{"compound": "GeSe", "space_group": "R-3m, no. 166", "system": "two-dimensional (2D) nanosheet, 1-layer slab", "experimental value": "GeSe (Pnma): electron affinity 4.27 eV (ionisation energy less the band gap)", "method": "WC", "remark": "doubtful", "electron affinity [eV]": 3.47}
{"compound": "rocksalt ZrN", "space_group": "Fm-3m, no. 225", "system": "Ce substitutional on Zr, site fraction 1/16", "method": "r²SCAN", "unit-cell parameter a [Å]": 4.615, "⟨d⟩ from the doped site to its 6 NNs [Å]": 2.390, "change in average atomic volume [%]": 1.860}
{"compound": "Li2UTe3 (010) surface", "space_group": "C2/m, no. 12", "system": "6.4 Å thick film", "method": "GGA-PBEsol", "average nearest-neighbour interatomic distance [Å]": 2.859, "film thickness measured between the outermost atomic centers [Å]": 4.528, "closest atom–atom distance [Å]": 2.773}
{"compound": "La2GeI2", "space_group": "R-3m, no. 166", "method": "r2SCAN+D3(BJ)", "remark": "doubtful", "harmonic mean of the directional hole effective masses [m_e]": 0.597}